Simulation summary

| Crystal | Symmetry | System | experiment | Functional | Remark | Result |
|---|---|---|---|---|---|---|
| beta-tridymite silicon dioxide | - | +1.2% uniaxial deformation along [11-20] | unstrained SiO2 (P42/mnm): optical gap 8.75 eV (single crystal, 290 K, optical absorption threshold) | PBE0@PBE | - | calculated lowest direct band-gap energy E<sub>dir</sub> 7.955 eV |
| yttrium niobate (YNbO<sub>4</sub>) | #65 | - | - | LAK | doubtful: it includes the strain energy of another functional's geometry | heat of formation -3.29 eV atom⁻¹ |
| ordered Hf<sub>0.5</sub>Zr<sub>0.5</sub>O<sub>2</sub> | #59 | -1.6% isotropic strain within the (001) plane | - | PBE | - | hole effective mass (harmonic mean over directions) 1.221 m_0; E<sub>strain</sub> 10.69 meV/atom; average of the two in-plane principal stresses (tension taken as positive) -9.217 GPa |
| TiTaGe2 | Pmm2 | - | - | LDA | - | N(E) within ~0.2 eV of E<sub>F</sub> 0.435 states/eV per atom; average v<sub>F</sub> 5.948 10⁵ m/s |
| FeGeO3 clinopyroxene | C2/c | - | - | PBE+U | - | calculated E<sub>CBM</sub> − E<sub>VBM</sub> over the mesh k-points only (may exceed the true E<sub>g</sub>, taken as 0 if below 0.1 eV) 1.46 eV |
| ordered Ga<sub>0.5</sub>In<sub>0.5</sub>As<sub>0.5</sub>Sb<sub>0.5</sub> | #12 | under 6 GPa pressure | - | PBEsol | - | calculated band gap E<sub>g</sub> 0.00 eV |
| In<sub>2</sub>BiF | #129 | - | - | PBE+D3 | - | N(E) within ~0.2 eV of E<sub>F</sub> 0.254 states/eV per atom |
| Ba2PbSn3O9 | P4/mmm | +3% uniaxial strain along [100], other dimensions held | - | r²SCAN | - | mean nearest-neighbour distance 2.238 angstrom; min. O–1NN distance 2.030 angstrom; longest center-to-vertex distance in the O coordination polyhedron 2.121 angstrom |